[vdW-DF2] Nb5Ge (P2/m, monoclinic): cell volume per atom = 18.7 Å^3/atom
[GGA-PBEsol] Ba3CaFe2O9 (P-3m1, trigonal) (remark: without LO-TO splitting): highest phonon wavenumber at q = 0 (without LO–TO splitting) = 746 cm-1
[GGA-PBEsol] CaAuP (P6_3/mmc, hexagonal) (remark: without LO-TO splitting): highest phonon wavenumber at q = 0 (without LO–TO splitting) = 255 cm-1
[GGA-PBEsol] Hf2AgCu (P4/mmm, tetragonal): ΔHf = -0.03 eV atom⁻¹
[GGA-PBEsol] TiCu3Ga4 (P4/mmm, tetragonal): electronic DOS in a window of about ±0.2 eV centered on the Fermi energy = 0.510 states/eV per atom, GH = 37.19 GPa, Young's modulus (Voigt–Reuss–Hill average) = 101.5 GPa, elastic stiffness constant C11 = 187.3 GPa, elastic stiffness constant C12 = 74.49 GPa, elastic stiffness constant C13 = 113.2 GPa
[r²SCAN+SOC] TiSnTe4 (P3m1, trigonal), (0001) plane strained biaxially by -0.75%: electronic DOS in a window of about ±0.2 eV centered on the Fermi energy = 0.431 states/eV per atom
[DSH] In3Al3Sb2As4 (P3m1, trigonal), (11-20) plane strained biaxially by -1%: theoretical Eg^dir = 1.022 eV
[r²SCAN] beta-CoGa (remark: without LO-TO splitting): highest phonon wavenumber at q = 0 (without LO–TO splitting) = 245 cm-1
[GLLB-SC] gallium nitride (Cmc2_1, orthorhombic): theoretical VBM–CBM gap = 3.16 eV [experiment: GaN (P63mc): band gap = 3.36 eV (300 K, direct)]
[rVV10] BaHgO2 (P63/mmc): cell volume per atom = 24.2 Å^3/atom [experiment: BaHgO2 (P6322): volume = 20.59 Å³/atom (diffraction)]
[PET-MAD-S 1.6 (machine-learned potential)] SrRhGa6 (P4/mmm, tetragonal): bulk modulus K = 72 GPa
[r²SCAN0] Ba4Hg2BiAsSb2 (Pm): theoretical Eg^dir = 1.203 eV
[SevenNet-l3i5 (machine-learned potential)] ZrWCoSi2 (I-4m2, tetragonal), (110) plane strained biaxially by -1.5%: cell volume per atom = 15.3 Å^3/atom
[r²SCAN+D3(BJ)] Ti4SnGeAs2Te4 (I-42m), at 6 GPa: lowest zone-center optical phonon frequency (negative if imaginary) = 74.04 cm-1
[ωB97X] Ga2AlPAs2 (P3m1, trigonal): theoretical VBM–CBM gap = 6.31 eV
[HSE06] Ta3W5 (Im-3m, cubic) (remark: doubtful: it includes the strain energy of another functional's geometry): ΔHf = -0.11 eV atom⁻¹
[GGA-PBEsol] SrCaNBr (P6_3mc, hexagonal) (remark: doubtful: two programs disagree under PBEsol): Δn (ne − no) = -0.043
[GGA-PBEsol] KYSSe (R3m): cell volume per atom = 26.6 Å^3/atom
[r²SCAN] KCo2P2 (I4/mmm, tetragonal): cell volume per atom = 17.5 Å^3/atom
[GGA-PBEsol] In3Ga2N5 (R3m, rhombohedral): bulk modulus K = 149 GPa
[GGA-PBEsol] Zr2Ti3Al (R-3m): bulk modulus K = 110 GPa
[GGA-PBEsol] HgAl2PbCl4 (C2/m, monoclinic) (remark: without LO-TO splitting): highest phonon wavenumber at q = 0 (without LO–TO splitting) = 419 cm-1
[TASK] SrCuAgGeS3Se (P1, triclinic): theoretical VBM–CBM gap = 1.08 eV
[HSE06] nickel trialuminide (P-1, triclinic): electronic DOS in a window of about ±0.4 eV centered on the Fermi energy = 0.367 states/eV per atom
[GGA-PBEsol] CaAgIn2 (Cmcm): bulk modulus K = 57 GPa
[PET-OMat-S (machine-learned potential)] InGaNSb (Pmn2_1, orthorhombic): lowest zone-center optical phonon frequency (negative if imaginary) = 48.70 cm-1
[r²SCAN] MgHgZnS3 (Imm2, orthorhombic) (remark: without LO-TO splitting): highest phonon wavenumber at q = 0 (without LO–TO splitting) = 365 cm-1
[HISS] V6IrGa (Pm-3, cubic): electronic DOS in a window of about ±0.2 eV centered on the Fermi energy = 0.574 states/eV per atom
[SCAN+rVV10] ZrVRu2 (P4/mmm, tetragonal): electronic DOS in a window of about ±0.2 eV centered on the Fermi energy = 1.091 states/eV per atom, mean magnitude of the group velocity on the Fermi surface = 2.464 10⁵ m/s
[BLYP] Heusler TiCo2Sn (remark: without LO-TO splitting): highest phonon wavenumber at q = 0 (without LO–TO splitting) = 194 cm-1
[LDA] GaBP2 (R3m, rhombohedral): lowest zone-center optical phonon frequency (negative if imaginary) = 120.7 cm-1
[GGA-PBEsol] TaNbMo6 (P4/mmm) (remark: without LO-TO splitting): highest phonon wavenumber at q = 0 (without LO–TO splitting) = 261 cm-1